DFT results

Compound  Space group  System  Theory  Result  measured
ordered Mg₀.₄Cd₀.₂Zn₀.₄Se  R3m  -  HSE06  calculated smallest direct gap 2.275 eV; hole mass (harmonic mean over directions) 0.485 m_e  -
beryllium arsenide  P6₃/mmc  -  HSE06  calculated smallest direct gap 2.769 eV  -
SbSeCl  C2/m  -  HSE06+D3(BJ)  calculated smallest direct gap 2.049 eV  -
RbIrSe₂  R-3m  on the lattice of KIrSe2  DD-r2SCANH  calculated smallest direct gap 2.008 eV  -
LiScPtSn  F-43m  -  HSE06  calculated smallest direct gap 1.760 eV  -
ordered Cd₀.₅Zn₀.₅S  P3m1  +2% biaxial strain in the (0001) plane, other dimensions held  HSE06  calculated smallest direct gap 2.253 eV  -
LaBiAl₂O₆  Imm2  -  GGA-PBEsol  calculated smallest direct gap 3.267 eV  -
Rb₃TlCl₄  I4/mmm  -  HSE06  calculated smallest direct gap 4.810 eV  -
ordered Mg₀.₅Cd₀.₂₅Zn₀.₂₅Se  Amm2  -  rMGGAC  calculated smallest direct gap 2.863 eV  -
Ag2POF5  Imm2  -  HSE06  calculated smallest direct gap 3.780 eV  -
Sr₂Sn  Fm-3m  -  GLLB-SC  calculated smallest direct gap 1.411 eV  -
SrCa4CdSe6  C2/m  -  AM05  calculated smallest direct gap 1.871 eV  -
CaAcGaO₄  I4mm  -  GGA-PBEsol  calculated smallest direct gap 3.584 eV  -
CsLaHgBr₆  P312  at 1 GPa  HSEsol  calculated smallest direct gap 3.178 eV  -
AlB₂N₃  P-4m2  at 3 GPa  HSE06  calculated smallest direct gap 4.714 eV  -
Cu2InGaTe4  I-4  at 8 GPa  r2SCAN+SOC  calculated smallest direct gap 0.894 eV  Cu2InGaTe4 (alloy, I-42d): band gap = 1.27 eV (film, optical absorption)
ordered Cs₁.₅Rb₀.₅Te  P-4m2  on the lattice of Cs3RbSe2  r2SCAN0  calculated smallest direct gap 3.649 eV  -
SnZrCl₆  R-3  -  LDA  calculated smallest direct gap 2.059 eV  -
Cd2Hg2ZnS5  Imm2  -  Hartree-Fock  calculated smallest direct gap 7.593 eV  -
β-cristobalite-type germania  I-42d  -  HSE06  calculated smallest direct gap 6.029 eV  GeO2 (rutile, P42/mnm): band gap = 4.68 eV (10 K, optical absorption)
K₂HgTe₂  I4/mmm  -  GGA-PBEsol  calculated smallest direct gap 1.539 eV  -
LaCu₂InO₄  P-3m1  -1.5% biaxial strain in the (0001) plane  AM05  calculated smallest direct gap 0.672 eV  -
Ba₂CdB₂O₆  C2/m  +1% uniaxial strain along [010]  LDA  calculated smallest direct gap 3.417 eV  -
KICl2  P63/mmc  -  r²SCAN  calculated smallest direct gap 2.323 eV  -